Computed values

Crystal	Symmetry	System	Theory	Remark	Result	experimental value
In₄NPAs₂	I4̄, No. 82	-	GGA-PBEsol	-	atomic volume 23.7 Å3/atom	-
Au₃VY₂	R3̄m, No. 166	-	PET-OMat-S (machine-learned potential)	-	ΔHf -0.42 eV atom⁻¹	-
AuHf₂B₂	Cmmm, No. 65	-	HISS	-	calculated bandgap 0.00 eV	-
Cu₂ThSr₂S₅	C2/m, No. 12	-	GGA-PBEsol	without LO-TO splitting	maximum zone-center phonon frequency (no LO-TO splitting) 349 1/cm	-
TaCoO₃	R3̄, No. 148	-	PET-OMat-S (machine-learned potential)	-	C44 47.80 GPa; Poisson's ratio from the Hill-averaged bulk and shear moduli 0.345; polycrystalline P-wave velocity 4.737 km s⁻¹; isotropic aggregate VS 2.304 km s⁻¹; Debye temperature derived from elastic moduli 340.1 K	-
SiGe	P4₃22, No. 95	-	GGA-PBEsol	-	calculated minimum direct band gap 0.345 eV	-
SnPb3F4Br4	Cm	+1.6% uniaxial strain along [010]	HSE	-	calculated minimum direct band gap 3.324 eV	-
GaPdAl	P6̄m2, No. 187	-	WC	-	electronic DOS in a window of about ±0.2 eV centered on the Fermi energy 0.359 states/eV per atom; mean Fermi velocity ⟨vF⟩ 6.912 10⁵ m/s	-
Zn₃MgS₂Se₂	R3m, No. 160	uniaxial strain ε = -0.5% along [0001]	GGA-PBEsol	-	calculated bandgap 1.44 eV	-
MoTa₄Ti	C2/m, No. 12	uniaxial strain ε = +0.75% along [100]	EAM (force field)	without LO-TO splitting	maximum zone-center phonon frequency (no LO-TO splitting) 239 1/cm	-
IrAg2Cu3	P2/m	-	GGA-PBEsol	-	K0 175 GPa	-
Al₃P₂N	I4̄m2, No. 119	-	GGA-PBEsol	without LO-TO splitting	maximum zone-center phonon frequency (no LO-TO splitting) 530 1/cm	-
SnHgAg₂Se₄	I4̄2m, No. 121	-	SevenNet-l3i5 (machine-learned potential)	-	K0 42 GPa	-
ilmenite TiNiO₃	-	uniaxial strain ε = -1% along [0001]	rVV10+U+SOC	not the ground state	net spin moment 0.40 μB per atom	unstrained TiNiO3 (R-3): saturation moment per atom = 0.446 μB (in a saturating field, 1.5 K, pulsed-field magnetisation)
V2MoS5Te	P3m1	on the lattice of W2MoS5Te	LDA	-	electronic DOS in a window of about ±0.2 eV centered on the Fermi energy 0.553 states/eV per atom; spin polarization near EF -31.72 %; maximum site-projected spin moment 0.611 μB	-
chalcopyrite CuGaSe2	I-42d	-	r²SCAN	-	cell parameter a 5.610 Å; lattice parameter c 11.10 Å; mass density 5.536 g/cc; mean nearest-neighbour (NN) spacing 2.415 Å; average distance between Se and its 4 nearest neighbours 2.421 Å	a = 5.618 Å, density = 5.57 g/cm³ (chalcopyrite, 298 K)
GaAlNAs	R3m	on the lattice of GaAlNP	r²SCAN	-	mean nearest-neighbour (NN) spacing 2.035 Å; average distance from the As site to its 4 nearest neighbors 2.306 Å	-
ZnO	I4cm	-	r²SCAN	-	cell parameter a 6.402 Å; lattice parameter c 5.203 Å; mass density 5.069 g/cc; mean nearest-neighbour (NN) spacing 1.909 Å; minimum first-shell coordination distance d_min of O 1.909 Å; first-shell O bond distance (max.) 2.025 Å	ZnO (zincite, P63mc): density = 5.68 g/cm³ (from specific gravity)
CdMg₃Te₃S	R3m, No. 160	-	r²SCAN	-	ε(0) 8.0	-
ZnMg₂As₂	P3m1, No. 156	biaxial ε∥ = -1.5%, (0001) plane	r²SCAN	-	cell parameter a 4.076 Å; lattice parameter c 6.791 Å; mass density 4.484 g/cc; mean nearest-neighbour (NN) spacing 2.579 Å; minimum first-shell coordination distance d_min of Zn 2.507 Å; first-shell Zn bond distance (max.) 2.948 Å	-
Ca2ScTaO6	P4/mmm	-	GGA-PBEsol	-	C33 368.4 GPa; C44 70.82 GPa; Poisson's ratio from the Hill-averaged bulk and shear moduli 0.268; polycrystalline P-wave velocity 7.444 km s⁻¹; isotropic aggregate VS 4.192 km s⁻¹; Debye temperature derived from elastic moduli 594.2 K	-
WSTe	R3m, No. 160	at 0.5 GPa	HSE06@PBE	-	calculated minimum direct band gap 2.002 eV	-
Zn₂Mg₃O₅	Immm, No. 71	at 6 GPa	rigid-ion Morse (force field)	-	atomic volume 9.0 Å3/atom	-
PdTa₈	I4/mmm, No. 139	at 3 GPa	TM	-	electronic DOS in a window of about ±0.2 eV centered on the Fermi energy 0.750 states/eV per atom	-